Computed values

* tetragonal indium(II) telluride (InTe) [No. 140]: PET-OMAD-S (machine-learned potential) volume 30.6 Å³/atom [measured: InTe (Fm-3m): volume = 29.22 Å³/atom (diffraction)]
* rhombohedral AgGaOTe [No. 160], at a pressure of 8 GPa: DFT-PBEsol density of states within about 0.2 eV of the Fermi level 0.360 states/eV per atom